At the AM05 level, anti-ReO3 tricopper nitride shows a mean atomic volume of 13 Å³ per atom. In experiments on it, the volume is 13.87 Å³/atom (diffraction).